Q: What does DFT-HSE06 give for a neutral nitrogen vacancy defect (site 2 of 2) in orthorhombic BeSiN$_{2}$ (cell size N$_{atoms}$ = 32)?
A: The calculated widest gap near the Fermi level is 2.951 eV, the calculated gap between filled and empty levels is 1.323 eV, the net spin moment of the cell is 1 μB and the largest spin moment on one atom is 0.084 μB.

Q: What does HSE12s give for SrNi2Si in Pmmn?
A: The calculated band gap is 0.00 eV.

Task: estimate the r²SCAN0 result for a substitutional platinum impurity at the magnesium site in cubic MgO$_{2}$ (dopant: Pt, 12.5%) (remark: doubtful: the cells may differ in a second way, such as a distortion that only some of them made, so their differences needn't come from the stated change).
Answer: calculated widest gap near the Fermi level 3.205 eV and calculated gap between filled and empty levels 3.205 eV
In the lab, MgO2 (Pa-3) shows an optical gap of 4.41 eV (nanostructure, UV-Vis absorption).

Task: estimate the DFT (LDA) result for a substitutional antimony impurity at the selenium site in monoclinic Bi$_{3}$SeS$_{3}$ in P2$_{1}$/m (site fraction 1/4).
Answer: density of states within about 0.4 eV of the Fermi level 0.309 states/eV per atom

Q: What does r²SCAN+SOC give for the tetragonal CuTa (100) surface in P4/nmm (thickness t = 11.1 Å)?
A: The work function is 4.22 eV.

Task: estimate the HLE17 result for bridgmanite (MgSiO$_{3}$) in Pnma.
Answer: calculated widest gap near the Fermi level 6.284 eV and calculated gap between filled and empty levels 6.284 eV
In experiments on MgSiO3 (enstatite, Pbca), the band gap is 8.8 eV (300 K, normal-incidence specular reflectance).

Q: What does r²SCAN+D3(BJ) give for orthorhombic V$_{2}$Se$_{5}$ in Pmmn?
A: The volume is 28.3 Å³/atom.

Q: What does DFT-HSE06 give for a substitutional indium impurity at the tin site (site 2 of 2) in tetragonal Sn$_{3}$Si$_{5}$ in I-42m (site fraction 1/15) (remark: doubtful: it includes the strain energy of another functional's geometry)?
A: The substitution energy is 0.75 eV.

Task: estimate the DFT-r2SCAN result for the monoclinic Ge$_{4}$S$_{2}$SeTe (010) surface in P2$_{1}$/m (thickness t = 5.9 Å).
Answer: electron affinity 4.18 eV

Task: estimate the DFT-r2SCAN result for the orthorhombic ScLaC (010) surface in Pmmn (thickness t = 13.7 Å).
Answer: calculated band gap 0.00 eV

Q: What does mBEEF give for a neutral rhodium vacancy defect in tetragonal AuRhMg$_{2}$ in P4/mmm (32-atom cell, chemical potentials of the pure elements) (remark: doubtful: it includes the strain energy of another functional's geometry)?
A: The formation energy is 1.72 eV.

Task: estimate the PET-OMat-S (machine-learned potential) result for the trigonal InAg$_{2}$Au (10-10) surface in P-3m1 (thickness t = 13.1 Å).
Answer: surface energy 0.36 J/m2